Rb6(AsF6)F6 [R-3] by r2SCAN → magnetic moment per atom 0.1 μB/atom
Ti2Cu2Ga [P4/mbm] by r2SCAN → magnetic moment per atom 0.0 μB/atom
CuBaB2O5 [No. 5] by r2SCAN → magnetic moment per atom 0.1 μB/atom
thallium strontium plutonium bromide (TlSrPuBr6) [No. 163] by r2SCAN+rVV10 → magnetic moment per atom 0.6 μB/atom
Ti-Co-Sn compound TiCo6Sn6 [No. 191] by r2SCAN → magnetic moment per atom 0.0 μB/atom
francium manganese vanadium fluoride (FrMnVF6) [No. 74] by r2SCAN+U → magnetic moment per atom 0.0 μB/atom
barium copper cadmium fluoride (BaCu2CdF8) [No. 97] by r2SCAN+U → magnetic moment per atom 0.0 μB/atom
ytterbium cobalt silicide (YbCo2Si2) [No. 139] by r2SCAN → magnetic moment per atom 0.1 μB/atom; vs measured: saturation moment per atom 0.136 μB (in a saturating field, along c, 0.05 K, Faraday magnetometry)
cesium strontium copper chloride (CsSrCu2Cl6) [No. 2] by r2SCAN+U+rVV10 → magnetic moment per atom 0.1 μB/atom
lithium ytterbium niobium oxide (Li2YbNb2O7) [No. 44] by r2SCAN → magnetic moment per atom 0.0 μB/atom
francium americium bromide (FrAmBr6) [No. 166] by r2SCAN+rVV10 → magnetic moment per atom 0.0 μB/atom
rubidium potassium uranium telluride (Rb2KUTe4) [No. 10] by r2SCAN+rVV10 → magnetic moment per atom 0.0 μB/atom